Calculated properties

LDA run on Fe3Ni5 (space group P4/mmm), at 3 GPa finished: density of electronic states g(E) within roughly 0.2 eV on either side of the Fermi level = 0.831 states/eV per atom, spin polarization ratio near the Fermi energy = -46.09 %, maximum local spin moment = 2.512 μB
PET-MAD-S 1.6 (machine-learned potential) run on CaTiF6 (space group Fm-3m), +1% biaxial strain in the (001) plane finished: mean atomic volume = 17.8 Å3/atom; vs experiment: unstrained CaTiF6 (R-3m): volume 16.99 Å³/atom (diffraction)
r²SCAN run on KAuPSe3 (space group C2/m, #12), -1.2% uniaxial strain along [100] finished: strain-induced change in total energy = 0.311 meV/atom, axial stress under uniaxial loading (tensile positive) = -0.270 GPa
PBEsol run on Al4Zr3C6 (space group R-3m, #166) finished: E_form = -0.49 eV atom⁻¹
r²SCAN run on Cs4Sn2Cl4IBr3 (space group Amm2, #38) finished: conduction-band effective mass = 0.28 mₑ
PET-OMat-S (machine-learned potential) run on FePt3Ni3 (space group R3m, #160) finished: E_form = -0.03 eV atom⁻¹
PBEsol run on Sn2InTe4 (space group P2/m, #10) finished: θ_D from the mean sound velocity = 179.8 K
PET-OMat-S (machine-learned potential) run on TaCo7 (space group Fm-3m, #225) finished: longitudinal sound velocity v_l (polycrystalline) = 5.251 km s⁻¹, shear sound speed (polycrystalline) = 2.857 km s⁻¹, θ_D from the mean sound velocity = 419.4 K
PBEsol run on Y2MoO6 (space group Aea2, #41), on the lattice of Bi2MoO6 (remark: doubtful) finished: hole effective mass (harmonic mean over directions) = 2.774 mₑ
LDA run on Pt3Cu2Al (space group Cmmm) finished: density of electronic states g(E) within roughly 0.4 eV on either side of the Fermi level = 0.370 states/eV per atom
DD-PBE0+SOC run on ordered Hf0.25Ti0.75O2 (space group P422, #89), on the lattice of HfZr3O8 finished: theoretical minimum direct band gap = 3.083 eV, median photon energy hν for optical transitions = 6.772 eV
BEEF-vdW run on BaZn2P2 (space group P-3m1, #164) finished: theoretical minimum direct band gap = 0.760 eV
r²SCAN run on CrRuIrGa (space group R3m), -2% uniaxial strain along [1-100] (remark: doubtful: the result may have an error that comes from the set-up or the analysis) finished: maximum local spin moment = 2.384 μB
r²SCAN run on MnVPt6Ni (space group Fmm2, #42) (remark: doubtful) finished: density of electronic states g(E) within roughly 0.2 eV on either side of the Fermi level = 0.735 states/eV per atom, spin polarization ratio near the Fermi energy = -36.88 %, maximum local spin moment = 3.892 μB
HSE06@PBE run on Ca2ZrSnS6 (space group P21/c, #14), +1.6% biaxial strain in the (001) plane finished: theoretical band gap = 1.41 eV
PBEsol run on Ti2TaNbCo12 (space group P4/mmm, #123) finished: density of electronic states g(E) within roughly 0.4 eV on either side of the Fermi level = 1.254 states/eV per atom
SevenNet-0 (machine-learned potential) run on ScCoZn (space group Imma, #74), +2% biaxial strain in the (100) plane, other dimensions held finished: strain-induced change in total energy = 8.540 meV/atom, half-trace of the in-plane stress tensor (compression negative) = 4.297 GPa
PBEsol+SOC run on TiMnCoGa (space group F-43m, #216), -1.6% biaxial strain in the (001) plane finished: theoretical band gap = 0.00 eV
PET-OMat-S (machine-learned potential) run on AgInSn (space group F-43m, #216) finished: E_form = 0.00 eV atom⁻¹
HSE03 run on ordered AlP0.8Sb0.2 (space group R3m, #160), +1.5% uniaxial strain along [0001] finished: theoretical minimum direct band gap = 1.303 eV
MACE-MPA-0 (machine-learned potential) run on Zr6IrSb2 (space group P-62m), -1.2% biaxial strain in the (0001) plane finished: strain-induced change in total energy = 3.825 meV/atom, half-trace of the in-plane stress tensor (compression negative) = -2.382 GPa
HSE06 run on IrSnTe4 (space group C2, #5) finished: density of electronic states g(E) within roughly 0.4 eV on either side of the Fermi level = 0.341 states/eV per atom
r²SCAN run on LuNiIn2 (space group Cmcm, #63), +1.2% biaxial strain in the (001) plane finished: theoretical band gap = 0.00 eV
WC run on trirutile NiTa2O6 finished: magnetic moment = 0.22 μB per atom